Simulation summary

According to MACE-MPA-0+D3(BJ) (machine-learned potential), GaScMgO4 [R3m, no. 160] has a minimum optical phonon frequency ω_min at the Γ point (imaginary modes negative) of 115.2 1/cm.
According to rVV10, WTaSe4 [P-6m2, no. 187] has a formation energy of -0.58 eV/atom.
At the PBEsol level, Cu2Mg3O4Cl2 [I4/mmm, no. 139] (remark: doubtful: it relaxed to a cell whose proportions differ from the given one's by over 8%) shows an average volume per atom of 12.4 Å3/atom.
At the MACE-MPA-0 (machine-learned potential) level, polar orthorhombic zirconium dioxide (-1.6% uniaxial strain along [001]) shows an average volume per atom of 11.7 Å3/atom. Experiment gives unstrained ZrO2 (Pca21) a volume of 11.28 Å³/atom (diffraction).